DFT results

When rock-salt caesium fluoride (Fm-3m, no. 225) is calculated with DFT-PBEsol, the volume is 26.3 Å³/atom. When it is measured, the volume is 27.11 Å³/atom (diffraction).

When Al₄PtRh₃ (P4/mmm, no. 123) is calculated with DFT (r2SCAN), the volume is 13.5 Å³/atom.

We ran PET-OMat-S (machine-learned potential) on Ga₃Ni₉BC₂ (P-3m1, no. 164) and found that its volume is 10.9 Å³/atom.

We ran DFT-PBEsol on NiCuMg₂Ge₂ (Ibam, no. 72) and found that its volume is 15.8 Å³/atom.

We ran PET-OMAD-S+D3(BJ) (machine-learned potential) on MgSr₂H₆ (P-3m1, no. 164) and found that its volume is 11.1 Å³/atom.

When ZnMn (Pm-3m, no. 221) is calculated with PET-OMat-S (machine-learned potential), the volume is 13.6 Å³/atom. When ZnMn (Pm-3m) is measured, the volume is 14.47 Å³/atom (diffraction).

When Mn₂MgF₆ (R-3, no. 148) is calculated with DFT (r2SCAN), the volume is 14.9 Å³/atom.

We ran DFT-PBEsol on Zn₂Cd₂KAs₃ (R-3m, no. 166) and found that its volume is 23.8 Å³/atom.